Simulation summary

Within DFT (LDA), Sn<sub>2</sub>CGe [P6<sub>3</sub>mc, #186] (remark: without LO-TO splitting) is found to have a highest zone-center phonon of 551 cm⁻¹.
PdGa [Pm-3m, #221] was studied in DFT-r2SCAN, where its volume equals 15 Å³ per atom. Experiment gives PdGa (P213) a volume of 14.68 Å³/atom (295 K, diffraction).
ordered CdSe<sub>0.5</sub>S<sub>0.25</sub>Te<sub>0.25</sub> [Pm, #6] was studied in DFT-PBEsol, where its shear modulus (Hill average) equals 14.84 GPa, its Young's modulus (Hill average) equals 40.52 GPa, its highest zone-centre vibration of the computed cell equals 257.6 cm⁻¹, its energy of mixing from Cd4Se3Te and Cd4S3Te in the Pm structure equals 5.093 meV/atom, its Poisson's ratio (Hill average) equals 0.365 and its longitudinal speed of sound in a polycrystal equals 3.544 km/s.
Within SCAN, ordered AgBa<sub>0.5</sub>Sr<sub>0.5</sub>Sb [P-4m2, #115] is found to have a hole mass (harmonic mean over directions) of 0.243 m_e.
Within DFT-PBEsol, LaY<sub>2</sub>O<sub>4</sub>I [P4/mmm, #123] (on the lattice of LaSb2O4I) (remark: without LO-TO splitting) is found to have a highest zone-center phonon of 542 cm⁻¹.
MoRu<sub>3</sub> [Pmm2, #25] was studied in DFT-r2SCAN, where its volume equals 14 Å³ per atom.
Ta<sub>2</sub>Co<sub>2</sub>Ir<sub>3</sub>Rh [Fmmm, #69] was studied in MACE-MPA-0 (machine-learned potential), where its bulk modulus equals 317 GPa.
Within HISS+SOC, AlGaTe2 [Cm] (remark: doubtful: it includes the strain energy of another functional's geometry) is found to have an energy of mixing from GaTe and AlTe in the C2/m structure of -10.42 meV/atom.
Within DFT (LDA), Ni<sub>2</sub>CuAg<sub>5</sub> [P2/m, #10] is found to have a magnetic moment of 0.0 μB per atom.
Sn2O3 [C2/m] (-1% biaxial strain in the (001) plane) was studied in MACE-MPA-0+D3(BJ) (machine-learned potential), where its volume equals 15 Å³ per atom.
CaLa<sub>2</sub>O<sub>4</sub> [Fd-3m, #227] was studied in DFT-r2SCAN, where its hole mass (harmonic mean over directions) equals 2.378 m_e.
YLaRu<sub>2</sub>Sn<sub>2</sub> [P4mm, #99] was studied in DFT-PBEsol, where its elastic constant C33 equals 123.4 GPa, its elastic constant C44 equals 14.64 GPa, its Drude plasma energy (mean over directions) equals 2.665 eV, its Drude plasma energy (in the basal plane) equals 2.763 eV, its Drude plasma energy (along c) equals 2.457 eV and its resistivity times mean free path, ρλ (mean over directions) equals 21.11 10⁻¹⁶ Ω m².